Q: What does r2SCAN give for ErZnAsO (P4/nmm, No. 129) (remark: 4f moments left out)?
A: The magnetic moment is 0.00 Bohr magnetons per atom.

Q: What does r2SCAN+rVV10 give for BaBi$_2$W$_2$Mo$_2$O$_{16}$ (C2/c, No. 15) (no spin)?
A: The heat of formation is -2.24 eV per atom.

Q: What does r2SCAN give for the (010) surface plane of sodium lead sulfide (NaPb$_2$S$_3$) (Immm, No. 71)?
A: The workfunction is 4.86 eV.

Q: What does derived from diffusion Monte Carlo on cohesion (with LDA's fixed nodes) and from the RPA on formation and cohesion (on r2SCAN's orbitals) give for Al$_2$CS (R$\bar{3}$m, No. 166)?
A: The RPA underestimate of E$_{coh}$ is 0.26 eV per atom.

Q: What does r2SCAN give for SrCa(O$_2$)$_2$ (C2/m, No. 12)?
A: The volume is 13.9 Å³/atom.

Task: estimate the HSE06 result for ABW-type RbAlSiO$_4$.
Answer: calculated electronic band gap 6.25 eV

Q: What does r2SCAN+rVV10 give for YV6Sn6 (P6/mmm)?
A: The volume is 18.2 Å³/atom.

Q: What does r2SCAN+U give for yttrium chromium oxide (YCrO$_3$) (Pnma, No. 62)?
A: The bulk modulus is 207 GPa.
In experiments on it, the bulk modulus is 208.4 GPa (synchrotron powder diffraction to 60 GPa).

Task: estimate the r2SCAN+rVV10 result for the (331) surface plane of gallium aluminum antimonide (Ga$_3$AlSb$_4$) (P$\bar{4}$3m, No. 215) (remark: may be polar).
Answer: surface energy σ 0.85 J m⁻²

Q: What does r2SCAN+rVV10 give for wurtzite CdSe (P6$_3$mc, No. 186)?
A: The mass density is 5.59 g/cm3, the ΔE vs. competing phases is -376 meV per atom and the cohesive energy per atom is 2.74 eV per atom.
Experimentally, CdSe (P63mc) has a density of 5.68 g/cm³ (hexagonal, class 6mm) and a cohesive energy of 108.8 kcal/mol (atomization energy per formula unit).

Task: estimate the r2SCAN result for ZrNiIr (Imma).
Answer: shear modulus 97 GPa and E 254 GPa

Task: estimate the r2SCAN result for the (40-1) surface of Hg2Ge2As3P (C2).
Answer: surface energy σ 0.51 J m⁻²

Q: What does r2SCAN+rVV10 give for Rb$_2$Ge$_2$S$_5$ (C2/c, No. 15)?
A: The heat of formation is -0.92 eV per atom.

Q: What does a photovoltaic cell's simulation (drift-diffusion, with HSE06's gap and AMSET on r2SCAN's bands) give for ZnBe2Te3 (Imm2) (light: lamp, lifetime: 1, gap: HSE06, bands: semilocal)?
A: The η$_{cell}$ under lamp irradiation is 0.256 %, the open-circuit voltage (V$_{OC}$) under the lamp is 1.15 V, the short-circuit current per unit incident power under lamp illumination is 3 mA/W and the fill factor under lamp illumination is 75 %.

Q: What does r2SCAN give for Sc$_2$(SeO$_3$)$_3$ (P6$_3$/m, No. 176)?
A: The bulk modulus is 20 GPa.

Task: estimate the r2SCAN result for the (100) surface of Pd2Au5 (C2/c).
Answer: workfunction 5.10 eV

Q: What does PET-MAD corrected by r2SCAN, by classical dynamics give for Sr2H3I (P-3m1) (element: H, temperature: 600, vacancies: 2)?
A: The log₁₀ D$_{tr}$ of H (or upper bound) at 600 K for a vacancy fraction of 2% on its sublattice (classical MD, DFT-corrected potential) is -5.65 cm²/s, the log₁₀ of the MD-simulated 600 K H ionic conductivity σ (H vacancy fraction 2%, DFT-corrected machine-learning potential, may be an upper limit) is -0.45 S/cm and the activation energy of hydrogen self-diffusion with 2% vacancies on the hydrogen sublattice from molecular dynamics with a DFT-corrected interatomic potential is 0.17 eV.

Q: What does r2SCANh give for TiV2O7 (Pa-3)?
A: The magnetic moment is 0.00 Bohr magnetons per atom.

Task: estimate the r2SCAN result for magnesium molybdenum oxide (MgMo$_2$O$_4$) (I$\bar{4}$m2, No. 119).
Answer: mass density 6.23 g/cm3, ΔE vs. competing phases 154 meV per atom and cohesive energy per atom 5.58 eV per atom

Q: What does HSE06 give for Al5C3N (P63mc)?
A: The calculated electronic band gap is 1.62 eV.
In experiments on Al5C3N (alloy, P63/mmc), the band gap is 2.2 eV.

Q: What does r2SCAN+rVV10 give for Mg$_3$TeSe$_2$ (Cc, No. 9)?
A: The shear modulus is 16 GPa and the E is 42 GPa.

Q: What does G0W0 from r2SCAN (with r2SCAN's spin-orbit coupling added) give for C$_2$Te$_2$F$_6$ (P2$_1$/c, No. 14)?
A: The calculated smallest direct gap from G0W0 with spin-orbit coupling is 5.03 eV and the lowest direct bandgap relative to the fundamental bandgap (one-shot GW with spin-orbit interaction) is 0.02 eV.

Task: estimate the r2SCAN+rVV10 result for CuVSb$_2$S$_6$ (P1, No. 1).
Answer: magnetic moment 0.00 Bohr magnetons per atom

Task: estimate the r2SCAN+U result for Y$_2$CuGe$_4$O$_{12}$ (P$\bar{1}$, No. 2).
Answer: mass density 4.78 g/cm3 and ΔE vs. competing phases 19 meV per atom